DFT results

formula; space group; case; method; result; experimental value
hexagonal PtTa2C; P6_3/mmc, hexagonal; -; DFT-r2SCAN; "mass density 16.68 g/cm³; ΔE vs. competing phases 80 meV/atom; E_coh per atom 7.97 eV atom⁻¹; N(E_F) 0.67 per eV per atom"; -
orthorhombic MgB2C2; P222_1, orthorhombic; -; DFT-PBEsol; K_0 161 GPa; -
trigonal CuTi24C9N12; P-3m1, trigonal; spin polarisation off; DFT-r2SCAN; "mass density 5.19 g/cm³; E_coh per atom 6.67 eV atom⁻¹; N(E_F) 0.342 per eV per atom"; -
Zn4AsS2Br; I-4; (103) surface; DFT-r2SCAN; E_surf 0.50 J m-2; -
triclinic Al3ZnGeN5; P1, triclinic; -; DFT-HSE06; calculated energy gap 3.89 eV; -
YB; R-3m; -; r²SCAN+D4; "mass density 4.85 g/cm³; ΔE vs. competing phases 67 meV/atom; N(E_F) 0.83 per eV per atom"; -
orthorhombic PtRbCs3Te(102); Pmn2_1, orthorhombic; -; r²SCAN+rVV10; E_surf 0.33 J m-2; -
trigonal BeNi3Si2; P-3m1, trigonal; -; DFT-PBEsol; net spin moment 0.00 Bohr magnetons per atom; -
tetragonal Al2Fe4TaTi(201); P4/mmm, tetragonal; -; DFT-r2SCAN; E_surf 2.56 J m-2; -
Li4MgZr3N6; R-3m; -; DFT-r2SCAN; net spin moment 0.00 Bohr magnetons per atom; -
orthorhombic Co5Fe2Si; Pbam, orthorhombic; -; DFT-r2SCAN; E_f -0.17 eV atom⁻¹; -
Pd3Cu2Au4Sn; Cmmm; (131) surface; r²SCAN+rVV10; E_surf 1.51 J m-2; -
orthorhombic Al3NiFe2(110); Pmmm, orthorhombic; -; DFT-r2SCAN; vacuum work function 4.67 eV; -
tetragonal AlGa3Cu4Te8; P-4, tetragonal; -; r²SCAN+rVV10; "modulus of rigidity (G) 28 GPa; E 72 GPa"; -
4H-zinc(II) selenide; -; -; r²SCAN+rVV10; "modulus of rigidity (G) 30 GPa; E 78 GPa"; ZnSe (F-43m): shear modulus = 29.1 GPa, Young's modulus = 69.6 GPa
RuZn3; Pm-3m; -; DFT-r2SCAN; calculated energy gap 0.00 eV; -
hexagonal BiBa2LiTe; P6_3/mmc, hexagonal; -; r²SCAN+rVV10; "modulus of rigidity (G) 21 GPa; E 52 GPa"; -
orthorhombic lithium gallium sulfide; Pna2_1, orthorhombic; -; DD-RSH-CAM with spin-orbit coupling; calculated lowest direct band-to-band transition energy minus band gap in DD-RSH-CAM 0.00 eV; -
orthorhombic Ru3PtZn2O12; Cmmm, orthorhombic; -; DFT-r2SCAN; K_0 203 GPa; -
Be2GeO4; R-3; start: r²SCAN; G0W0 from r²SCAN; "G0W0-corrected r2SCAN minimum direct band gap 7.58 eV; difference between the direct and fundamental band gaps (G0W0 from r2SCAN) 0.00 eV"; -
tetragonal Be2Si2C3(103); P4_2/nmc, tetragonal; -; DFT-r2SCAN; E_surf 2.48 J m-2; -
monoclinic hafnium dioxide(11-1); P2_1/c, monoclinic; -; r²SCAN+rVV10; E_surf 1.49 J m-2; -
Ni7Zn3; Cmmm; -; DFT-r2SCAN; "modulus of rigidity (G) 74 GPa; E 196 GPa"; -
tetragonal ZnCdMg2Te4; P-42m, tetragonal; -; r²SCAN+rVV10; E_f -0.76 eV atom⁻¹; -
BaMgSiO4; P213; -; DFT-HSE06; calculated energy gap 6.06 eV; -
rhombohedral CaPoO3(0001); R-3, rhombohedral; -; DFT-r2SCAN; ionization potential (IP) 3.37 eV; -
monoclinic SnRbCsTeS2; C2/m, monoclinic; -; r²SCAN+rVV10; mean atomic volume 37.8 Å³ per atom; -
hexagonal MgTlLiNaSbSe4; P6_3mc, hexagonal; -; r²SCAN+rVV10; E_f -0.94 eV atom⁻¹; -
tetragonal ScCsS2; I-42d, tetragonal; -; DFT-r2SCAN; K_0 23 GPa; -
cubic WMn2Si(110); Fm-3m, cubic; spin polarisation off; DFT-r2SCAN; vacuum work function 4.77 eV; -
orthorhombic Ga2Tl2Se3S; Aea2, orthorhombic; -; DD-r²SCANH with spin-orbit coupling; calculated energy gap 1.56 eV; -
NpHO; R-3m; (0001) surface; RPBE; ΔE_H (RPBE) 0.29 eV; -